When MgSiN2 in P-6m2 is calculated with PW91, the mean atomic volume is 13.5 Å^3/atom.
When Ta3VW2N6 in Pmm2 (+3% biaxial strain in the (001) plane) is calculated with r2SCAN, the a-axis lattice constant is 2.990 Å, the lattice parameter b is 8.762 Å, the unit-cell edge length c is 4.917 Å, the mass per unit volume is 13.48 g/cm^3, the mean NN distance is 2.191 Å and the minimum distance from N to its nearest neighbors is 2.184 Å.
When WMoN3F3 in Cm is calculated with MS2 (remark: doubtful: it includes the strain energy of another functional's geometry), the E_f is -0.95 eV atom⁻¹.
We ran r²SCAN+D3(BJ) on TaMo3S8 in P-6m2 (+4.5% uniaxial strain along [0001], other dimensions held) and found that its mean NN distance is 2.420 Å, its minimum distance from S to its nearest neighbors is 2.412 Å and its distance from sulfur to the furthest atom in its first coordination sphere is 2.442 Å.
In experiments on unstrained Al2O3 (R-3c), the band gap is 8.8 eV. When Al2O3 in R3m (+2.4% uniaxial strain along [0001]) is calculated with GW (G0W0@PBE), the computed smallest valence-to-conduction band gap at the same k-point is 6.279 eV.
When HfSi5C6 in P3m1 is calculated with SCAN (remark: doubtful), the hole effective mass m_h* harmonically averaged over directions is 0.512 m_e.
In the lab, MgO (Fm-3m) shows a band gap of 7.5 eV (rocksalt, approximate value). We ran AM05 on MgO in Fm-3m and found that its computed band gap E_g is 4.39 eV.
When CuMnNiF6 in P42nm is calculated with PBE+U, the E_f is -2.36 eV atom⁻¹.
We ran PET-OMAD-S (machine-learned potential) on SrSnTi2Se6 in P4/mmm (at 1.5 GPa) and found that its mean atomic volume is 23.5 Å^3/atom.
We ran GLLB-SC on Si5Ge3 in P-43m (+1.2% biaxial strain in the (111) plane) and found that its electron effective mass is 0.33 m_e.
Measurements on GdCu5 (P6/mmm) find a volume of 14.93 Å³/atom (diffraction). We ran MACE-MPA-0 (machine-learned potential) on CaCu5-type GdCu5 and found that its mean atomic volume is 15.4 Å^3/atom.
We ran HSE06@PBE on In6TeSSe4 in Cm and found that its computed smallest valence-to-conduction band gap at the same k-point is 1.314 eV.
We ran rSCAN on MoCSi in I4mm (+3% biaxial strain in the (001) plane, other dimensions held) and found that its computed band gap E_g is 0.00 eV.
When Zn2Cd2O3S in P4/mmm is calculated with PBE, the mean atomic volume is 13.6 Å^3/atom.
When TiSiN2O in P21 is calculated with PBE (remark: doubtful), the hole effective mass m_h* harmonically averaged over directions is 2.388 m_e.
We ran GW (G0W0@LDA) on cubic CsPbBr3 in Pm-3m and found that its computed band gap E_g is 2.80 eV.